Computed values

CrAl3O6 (space group R3) by PBE+U => largest atomic spin magnetic moment 2.844 μ_B
(110)-oriented ZnSnSb2 surface (space group I-42d), 6.6 Å film by PET-OMat-S (machine-learned potential) => surface energy σ 0.4 J m-2
W2CrReO12 (space group I4/mmm) by r²SCAN (remark: doubtful: it includes the strain energy of another functional's geometry) => alloy formation enthalpy from the P4/mmm parent compounds WReO6 and WCrO6 -27.93 meV/atom
MgTe (space group Fm-3m), (001) surface, 11.9 Å film by HSEsol => computed minimum direct band gap 1.731 eV; vs experiment: bulk MgTe (F-43m): band gap = 3.6 eV